Simulation summary

orthorhombic SrI2 (space group Pnma, orthorhombic) by r2SCAN → volume 44 Å^3/atom [measured: volume 42.38 Å³/atom (diffraction)]
Mn2FeNi (space group P4/mmm) by r2SCAN → volume 12 Å^3/atom
rhombohedral TlOH (space group R-3m, rhombohedral) by rev-vdW-DF2 → volume 18 Å^3/atom
orthorhombic VReCl6 (space group Pnnm, orthorhombic) by PBE+U → volume 32 Å^3/atom